Simulation summary

With PBE0@PBE, we obtain for rutile GeO2 (P42/mnm) (+6.75% shear strain between [100] and [001]) a calculated band gap of 4.1 eV. Measurements on unstrained GeO2 (rutile, P42/mnm) find a band gap of 4.68 eV.

With rSCAN, we obtain for merenskyite (palladium ditelluride) (at 3 GPa) a volume of 24 Å³/atom. Experimentally, PdTe2 (P-3m1) at ambient pressure has a volume of 23.90 Å³/atom (113 K, diffraction).

With r2SCAN, we obtain for Zr2Fe3Ge (P63/mmc) (-1.2% biaxial strain in the (0001) plane) a magnetic moment of 0.7 μB/atom.

With WC, we obtain for Cd3ZnTe2Se2 (Amm2) (-3.6% uniaxial strain along [001]) a calculated smallest direct gap of 0.382 eV.

With HSE06@PBE, we obtain for Cs2Ge2Br3I3 (Cm) a calculated smallest direct gap of 0.854 eV.

Calculations on CrNiSe<sub>2</sub> (P-3m1, trigonal) (+0.8% uniaxial strain along [1-100]) with r2SCAN yield a density of states within about 0.2 eV of the Fermi level of 0.299 states/eV per atom, a spin polarisation near the Fermi level of 97.65 % and a largest spin moment on one atom of 3.006 μB.

Calculations on ordered Mg<sub>0.5</sub>Zn<sub>0.5</sub>O (P3m1, trigonal) with PBEsol yield a volume of 12 Å³/atom.

With PBEsol, we obtain for Al<sub>3</sub>AsInN<sub>3</sub> (P3m1, trigonal) (on the lattice of InGa3N3As) a mean distance to the nearest neighbour of 2.022 Å and a mean distance from the Al site to its first shell of neighbours of 2.003 Å.

With LDA, we obtain for a sheet of Bi2Se2Te (remark: doubtful) an electron affinity of 5.2 eV.

With LDA, we obtain for cadmium sulfide (CdS) (P6<sub>3</sub>mc, hexagonal) (on the lattice of CdSe) a lowest optical phonon at the zone centre (negative if imaginary) of 50.67 cm⁻¹.

With LDA, we obtain for GaNbO<sub>6</sub>Sr<sub>2</sub> (P4/mmm, tetragonal) (remark: doubtful) a hole mass (harmonic mean over directions) of 1.196 m_e.

Calculations on YLiTi2O6 (Pmn21) with PBEsol yield a calculated smallest direct gap of 2.939 eV.

With PBEsol, we obtain for zinc-blende ZnS (F-43m) (-3.6% biaxial strain in the (001) plane, other dimensions held) (remark: without LO-TO splitting) a highest zone-center phonon of 321 cm-1. Experimentally, unstrained ZnS (F-43m) has a highest zone-centre phonon of 277 cm⁻¹ (Raman scattering at room temperature).

Calculations on zinc-blende aluminum arsenide (F-43m, cubic) (+0.75% biaxial strain in the (001) plane) with PBE yield a volume of 24 Å³/atom. Experimentally, unstrained AlAs (F-43m) has a volume of 22.67 Å³/atom (diffraction).

Calculations on CGeSi<sub>2</sub> (P-4m2, tetragonal) with r2SCAN (remark: without LO-TO splitting) yield a highest zone-center phonon of 620 cm-1.

Calculations on Na3PO4 (I-42m) (on the lattice of Na3VO4) with r2SCAN (remark: doubtful) yield a hole mass (harmonic mean over directions) of 6.149 m_e.